Computed values

Compound, Space group, System, Functional, Remark, Result, experiment
NiPtCo2Fe6, P4mm, -, EAM (force field), doubtful: it relaxed to a cell whose proportions differ from the given one's by over 8%, lowest zone-center optical phonon frequency (negative if imaginary) 73.49 1/cm, -
Zn4IrMn, C2/m, -, PBEsol+DMFT, -, maximum long-time d-shell magnetic moment in the paramagnetic phase 3.323 μ_B; maximum equal-time d-shell moment 3.475 μ_B, -
Nb3V, Cmcm, -, r²SCAN, -, lattice constant a 8.835 angstrom; b lattice parameter 9.397 angstrom; unit-cell parameter c 3.249 angstrom; mass density 8.117 g/cc; avg. NN distance rNN 2.717 angstrom, -
SnPb7Se8, Fm-3m, on the lattice of Pb7SnS8, MACE-MPA-0 (machine-learned potential), -, bulk modulus K 73 GPa, -
fcc Co, -, -1% uniaxial strain along [001], DFT-LDA, -, "average DOS within approximately ±0.2 eV of the Fermi level 1.324 states/eV per atom; avg. Fermi velocity vF 3.336 10⁵ m/s; spin polarization around the Fermi energy -46.72 %; largest single-site spin moment (m_max) 1.483 μ_B; E_strain 0.752 meV/atom; σ (uniaxial, tension positive) -2.207 GPa", "Co (cubic close-packed (fcc), nanocrystalline, Fm-3m): ordered moment 1.8 μB (film, 21.6 nm, for Co, 300 K, SQUID magnetometry)"
Pt5Fe3Mn2, P4/mmm, -, r²SCAN, not the ground state, c13 166.2 GPa; c33 282.1 GPa; c44 101.7 GPa; largest single-site spin moment (m_max) 4.103 μ_B; Hill-averaged Poisson ratio 0.320; polycrystalline longitudinal sound velocity 4.611 km s⁻¹, -
GaAuNa2F6, C2/m, on the lattice of Ag2AuGaF6, HSE, doubtful, directional harmonic mean hole mass ⟨1/mh*⟩⁻¹ 4.695 m₀, -
Ag4HfSc3, P4/mmm, -, r²SCAN, -, atomic volume 20 A^3/atom, -
P3Se2S2, C2/m, -, r²SCAN, -, mass density 3.299 g/cc; avg. NN distance rNN 2.283 angstrom; lattice constant a 14.66 angstrom; b lattice parameter 3.489 angstrom; unit-cell parameter c 6.455 angstrom; interaxial angle β in the conventional cell 106.1 degrees, -
In5SiS4, I4/m, on the lattice of Sc5SiS4, GGA-PBEsol, -, average DOS within approximately ±0.2 eV of the Fermi level 0.232 states/eV per atom, -
SrIn2, P6/mmm, -, DFT-LDA, -, E_f -0.5 eV per atom, -
InBr, Cmcm, "-4.5% biaxial strain in the (010) plane, other dimensions held", PET-OMAD-S+D3(BJ) (machine-learned potential), -, E_strain 27.20 meV/atom; half-trace of the in-plane stress tensor (compression negative) -3.830 GPa, -